Computed values

| compound | symmetry | case | measured | method | result |
|---|---|---|---|---|---|
| B20 ruthenium monosilicide | - | - | band gap 0.26 eV (electrical transport) | LDA | calculated largest gap near EF 0.211 eV; calculated E_gap (HOMO-LUMO) 0.211 eV |
| silicon dioxide | I4/mcm | neutral silicon vacancy, 24 atoms/cell | undoped SiO2 (hexagonal, P3121): band gap 8.9 eV (direct) | PBE0@PBE | calculated largest gap near EF 4.106 eV; calculated E_gap (HOMO-LUMO) 1.821 eV; total spin moment ms of the cell 4 Bohr magnetons; largest local magnetic moment (spin contribution) 0.539 Bohr magnetons |
| rhodochrosite (manganese(II) carbonate) | R-3c | copper at the manganese position, 1-in-8 replacement | - | PBE | calculated largest gap near EF 1.949 eV; calculated E_gap (HOMO-LUMO) 0.000 eV |
| Ge5Si4Sn | Cm | aluminum at the silicon position (site 1 of 4), 1-in-12 replacement | - | LDA | calculated largest gap near EF 0.233 eV; calculated E_gap (HOMO-LUMO) 0.000 eV |
| NbO10P2Ta | P4mm | neutral antisite tantalum on the phosphorus sublattice, 28 atoms/cell | - | HSE06@PBE | calculated largest gap near EF 5.208 eV; calculated E_gap (HOMO-LUMO) 5.208 eV |
| Ge3N8Si3 | P-6 | neutral antisite germanium on the silicon sublattice, 28 atoms/cell | - | PBEsol | calculated largest gap near EF 3.164 eV; calculated E_gap (HOMO-LUMO) 3.164 eV |
| MoS8W3 | Pmm2 | neutral sulfur vacancy (site 1 of 4), 24 atoms/cell | Mo0.25W0.75S2 (alloy, P63/mmc): optical gap 1.9 eV (1 layer, reflectance contrast at room temperature) | GFN1-xTB (tight binding) | calculated largest gap near EF 0.252 eV; calculated E_gap (HOMO-LUMO) 0.252 eV |
| F4MgZn | Cmmm | neutral zinc vacancy, 24-atom supercell at -2% (001) epitaxial strain, {001} in tetragonal indexing | - | LDA | calculated largest gap near EF 5.727 eV; calculated E_gap (HOMO-LUMO) 0.000 eV |